Calculated properties

tetragonal calcium difluoride (space group P4₂/mnm)
functional: DFT (PBE)
lowest optical phonon frequency at Γ (imaginary shown as negative): 58.55 1/cm
⟨ε_∞⟩: 2.075
long-wavelength index of refraction (isotropic average): 1.441
birefringence (n_e − n_o): 0.035
measured: CaF2 (Fm-3m): refractive index 1.4 (average value), size of the birefringence 0.0025 (evaporated film, from columnar microstructure, optic axis normal to film); CaF2 (fluorite, Fm-3m): electronic permittivity 2.05 (300 K, FT-IR reflectivity and transmittance with Lorentz fit)

trigonal ordered AlP₀.₅Sb₀.₅ (space group P3m1)
functional: DFT (PBE)
lowest optical phonon frequency at Γ (imaginary shown as negative): 69.27 1/cm